When a 2D slab of Cu2CrSe4 in I-42m (2 ML) is calculated with DFT-r2SCAN, the computed minimum direct energy gap is 0.603 eV.

When Ge2Si in P2/m is calculated with DFT (LDA), the computed minimum direct energy gap is 0.461 eV.

When ordered Mg0.75Zn0.25O in Imm2 is calculated with DFT-PBEsol, the computed minimum direct energy gap is 2.721 eV.

When the (100) surface of SnTaO3 in C2 (5.2 Å film) is calculated with DFT-r2SCAN, the computed minimum direct energy gap is 1.585 eV.

When a (1 1 0)-oriented surface of Ga2GeTe in I-42d (d_slab = 4.2 Å) is calculated with HISS, the computed minimum direct energy gap is 1.990 eV.

We ran DFT-HSE06 on a (0 1 0)-oriented surface of ordered Sn0.25Si0.25Ge0.5 in Pmc2_1 (21.3 Å thick hydrogen-passivated film) and found that its computed minimum direct energy gap is 0.802 eV.

We ran HSE06+D3 on a 2D slab of LiScI4 in C2/m (2 ML) and found that its computed minimum direct energy gap is 2.639 eV.

As measured, CaZnOS (P63mc) has an optical gap of 4.5 eV (the peak of the host exciton's band, not its onset, at 10 K, by luminescence excitation spectroscopy, on a powder). When calcium zinc oxysulfide (CaZnOS) in P6_3mc is calculated with DFT-HSE06, the computed minimum direct energy gap is 3.960 eV.

In the lab, bulk YTaN2O (alloy, Pnma) shows a band gap of 2.1 eV (diffuse reflectance). When a (1 0 0)-oriented surface of YTaN2O in Pnma (d_slab = 5.7 Å) is calculated with HISS+SOC, the computed minimum direct energy gap is 3.571 eV.

When a (1 0 0)-oriented surface of Cs2SnCl3Br in I4mm (d_slab = 5.5 Å) is calculated with DFT-HSE06, the computed minimum direct energy gap is 3.689 eV.

We ran HSE03+SOC on a (1 1 0)-oriented surface of NbSeI in F-43m (d_slab = 9.4 Å) and found that its computed minimum direct energy gap is 0.238 eV.

We ran HSE12 on Cd2ZnS3 in P63mc and found that its computed minimum direct energy gap is 2.710 eV.

When Cd5S3Se2 in Cm is calculated with HSE06@PBE, the computed minimum direct energy gap is 1.628 eV.

When a (1 0 0)-oriented surface of Pb5S3SeTe in Imm2 (d_slab = 4.3 Å) is calculated with DFT-HSE06, the computed minimum direct energy gap is 1.614 eV.

When a (1 1 0)-oriented surface of GeSi2 in I4_1/amd (6.9 Å thick hydrogen-passivated film) is calculated with DFT-r2SCAN, the computed minimum direct energy gap is 1.923 eV.

When a (1 1 0)-oriented surface of K3BAs2 in C2/c (d_slab = 12.6 Å) is calculated with DFT-HSE06, the computed minimum direct energy gap is 1.922 eV.

We ran r²SCAN+D3(BJ) on a (0 1 0)-oriented surface of BaPdCl4 in Pbcn (d_slab = 18.6 Å) and found that its computed minimum direct energy gap is 1.562 eV.

We ran optB88-vdW on a (001)-oriented film of CaSn2Te3 (film thickness ~13 Å, {110}-oriented with respect to the parent cubic axes, Se in place of the outermost Te) and found that its computed minimum direct energy gap is 0.879 eV.

We ran DFT-PBEsol on ordered In0.8Al0.2As in I-4 (remark: doubtful: the gap is so narrow that the bands may be crossed or inverted) and found that its computed minimum direct energy gap is 0.065 eV.

When WMoS2Te2 in Pm is calculated with HSE06+D3(BJ), the computed minimum direct energy gap is 1.756 eV and the median optical transition energy E_med is 4.361 eV.

When SrCaCr2O8 in I-4m2 is calculated with DFT-HSE06, the computed minimum direct energy gap is 3.929 eV.

When yttrium selenide fluoride (YSeF) in P6_3/mmc is calculated with r²SCAN+D3(BJ), the computed minimum direct energy gap is 3.041 eV.

When a (1 1 0)-oriented surface of CuBiSF2 in Cmcm (d_slab = 7.3 Å) is calculated with HISS+SOC, the computed minimum direct energy gap is 3.665 eV.

We ran mBEEF on the (001) surface of SrHN in Cmcm (10.8 Å film) and found that its computed minimum direct energy gap is 1.733 eV.

When a (1 0 0)-oriented surface of Cu2SiSSe2 in Cmc2_1 (d_slab = 5.7 Å) is calculated with DFT-r2SCAN, the computed minimum direct energy gap is 1.792 eV.

We ran HSE12 on a (0 1 0)-oriented surface of La4N2O3 in C2/m (d_slab = 3.7 Å) and found that its computed minimum direct energy gap is 2.489 eV.

We ran r²SCAN+rVV10 on the (110) surface of CsBH4 in F-43m (12.8 Å film) and found that its computed minimum direct energy gap is 5.647 eV.

We ran r²SCAN+D3(BJ)-ATM on barytocalcite BaCaC2O6 and found that its computed minimum direct energy gap is 5.440 eV.

When a (11-20)-oriented surface of InGa3PAs3 in R3m (d_slab = 10.1 Å) is calculated with DFT-HSE06, the computed minimum direct energy gap is 1.673 eV.

When La2LuScO6 in P-6m2 is calculated with DFT-HSE06, the computed minimum direct energy gap is 5.013 eV.

When ordered As2S1.5Te1.5 in Cm is calculated with HSE06@PBE, the computed minimum direct energy gap is 0.853 eV.

We ran r²SCAN+D3(BJ) on orthorhombic silicon diarsenide and found that its computed minimum direct energy gap is 1.265 eV.